PET-MAD-S 1.6+D3(BJ) (machine-learned potential) run on cubic BaO3Zr, ε_biax = +1.5% in the (001) plane finished: energy relative to the unstrained structure = 7.055 meV atom⁻¹, mean in-plane normal stress in the tension-positive convention = 4.950 GPa
SevenNet-0 (machine-learned potential) run on GaN5Sc4 (space group Immm), at the lattice parameters of Sc4InN5 finished: G_VRH = 93.76 GPa, Young's modulus (Voigt–Reuss–Hill average) = 237.1 GPa, Poisson's ratio (Voigt–Reuss–Hill average) = 0.265, longitudinal sound velocity v_l (polycrystalline) = 8.055 km s⁻¹, transverse wave speed c_T in a polycrystalline solid = 4.558 km s⁻¹, Θ_D (elastic) = 663.6 K
PET-MAD-S 1.6 (machine-learned potential) run on Ag3Ga4 (space group Amm2) finished: volume per atom = 17.5 Å3/atom
SevenNet-l3i5 (machine-learned potential) run on Ge3Ni3PtSi (space group Pm) (remark: without LO-TO splitting) finished: highest optical phonon frequency at Γ = 315 cm⁻¹
optB88-vdW run on simple cubic Si, initialized in Pm-3m symmetry finished: average DOS within approximately ±0.4 eV of the Fermi level = 0.462 states/eV per atom
HSE06@PBE run on MgZn3O4 (space group P3m1), -3.6% biaxial strain in the (0001) plane finished: calculated E_g = 2.83 eV; vs measured: Mg0.25Zn0.75O (alloy, wurtzite, P63mc): band gap 3.8 eV (film, 300 K, optical absorption)
DFT (LDA) run on 1T-ZrSe2 (space group P-3m1) finished: stiffness matrix element C44 = 14.22 GPa, Poisson's ratio (Voigt–Reuss–Hill average) = 0.220
PET-OMAD-S (machine-learned potential) run on BiIn6Sb5 (space group P-4m2) finished: enthalpy of formation = -0.05 eV atom⁻¹
DFT (LDA) run on In4SSe3 (space group P3m1) (remark: doubtful: the gap is so narrow that the bands may be inverted) finished: electron effective mass = 0.07 m_e
DFT-PBE run on GeHfO4 (space group P-4m2) finished: enthalpy of formation = -2.35 eV atom⁻¹
DFT-PBE run on N8Sb3V3 (space group Pm) finished: average Sb-site bond length (3 nearest neighbors) = 2.122 Å
SevenNet-0 (machine-learned potential) run on VTa2N3 (space group P-6m2) finished: G_VRH = 120.9 GPa, Young's modulus (Voigt–Reuss–Hill average) = 322.9 GPa, stiffness matrix element C11 = 532.4 GPa, stiffness matrix element C12 = 265.7 GPa, stiffness matrix element C13 = 163.6 GPa, stiffness matrix element C33 = 691.8 GPa
DFT (LDA) run on Al2As2BiIn (space group P3m1) finished: stiffness matrix element C33 = 104.4 GPa, stiffness matrix element C44 = 20.27 GPa, Poisson's ratio (Voigt–Reuss–Hill average) = 0.312, longitudinal sound velocity v_l (polycrystalline) = 3.947 km s⁻¹, transverse wave speed c_T in a polycrystalline solid = 2.061 km s⁻¹, Θ_D (elastic) = 229.9 K
DFT-PBE run on CrO6Re (space group P4/mmm), external pressure of 10 GPa finished: volume per atom = 12.2 Å3/atom
HSE06@PBE run on Mo3Te8W (space group P-6m2), uniaxially strained by +2% along [1-100] finished: calculated min. direct gap = 1.303 eV
DFT (r2SCAN) run on wurtzite SZn (space group P63mc) (remark: without LO-TO splitting) finished: highest optical phonon frequency at Γ = 340 cm⁻¹; vs measured: SZn (F-43m): highest zone-centre phonon 276.9 cm⁻¹ (inelastic neutron scattering at room temperature)
revTPSS run on AlGa2P3 (space group Imm2), at the lattice parameters of Ga2AlAs3 finished: calculated min. direct gap = 1.250 eV
MACE-MPA-0 (machine-learned potential) run on La2CoZrO6 (space group P4/mmm) finished: volume per atom = 13.5 Å3/atom
CHGNet 0.3.0 (machine-learned potential) run on GeO8Si3 (space group P2/m), ε_biax = -2% in the (010) plane finished: energy relative to the unstrained structure = 8.615 meV atom⁻¹, mean in-plane normal stress in the tension-positive convention = -8.700 GPa
PW91 run on GeIr3Si2Ti3 (space group P-62m), external pressure of 12 GPa finished: average DOS within approximately ±0.2 eV of the Fermi level = 0.661 states/eV per atom
DFT-PBEsol run on low-cristobalite GaO4P, uniaxially strained by -1.6% along [010] finished: volume per atom = 14.1 Å3/atom; vs measured: unstrained GaO4P (C2221): volume 13.89 Å³/atom (diffraction)
PBE+D3(BJ) run on MoReTe8W2 (space group Pm), external pressure of 2 GPa finished: volume per atom = 23.6 Å3/atom
DFT-PBE run on Sm2Co7AsP3 (space group Pmn21) finished: cell length a = 3.718 Å, cell length b = 9.195 Å, unit-cell parameter c = 10.36 Å
DFT-PBE run on L12 Ga3Lu finished: Θ_D (elastic) = 261.6 K; vs measured: Debye temperature 187 K (AuCu3 type, single crystal, Bloch-Grüneisen fit to resistivity)
DFT (r2SCAN) run on CsF9K2Mn3 (space group P63/mmc) finished: net magnetization = 0.00 μB/atom
DFT (r2SCAN) run on Al3As2Ga3N4 (space group Pmm2) finished: average DOS within approximately ±0.4 eV of the Fermi level = 0.096 states/eV per atom
Tersoff (force field) run on Ge11Si (space group Cm), ε_biax = -1% in the (010) plane finished: volume per atom = 22.1 Å3/atom
DFT-PBEsol run on AlAs2Ga3N2 (space group Cmm2), ε_biax = +2% in the (001) plane finished: energy relative to the unstrained structure = 5.179 meV atom⁻¹, mean in-plane normal stress in the tension-positive convention = 2.696 GPa
DFT-PBEsol run on Ba2O6SnTi (space group P4/mmm), ε_biax = +1.6% in the (100) plane finished: unit-cell parameter c = 8.227 Å, ρ = 6.517 g cm⁻³, average nearest-neighbor distance = 2.175 Å, shortest Sn–neighbor distance in the first coordination shell = 2.013 Å, maximum distance from Sn to its first-shell neighbors = 2.140 Å, strain perpendicular to the (100) plane = -1.013 %
MACE-MPA-0 (machine-learned potential) run on BaO6SrZr2 (space group Cmcm), ε_biax = +0.8% in the (001) plane finished: energy relative to the unstrained structure = 1.649 meV atom⁻¹, mean in-plane normal stress in the tension-positive convention = 2.211 GPa
DFT-PBE run on rutile WO2 (space group P42/mnm) finished: volume per atom = 11.3 Å3/atom; vs measured: WO2 (P21/c): volume 11.09 Å³/atom (diffraction)
DFT-PBE run on NbSe4Zr (space group P-3m1) finished: average DOS within approximately ±0.4 eV of the Fermi level = 0.402 states/eV per atom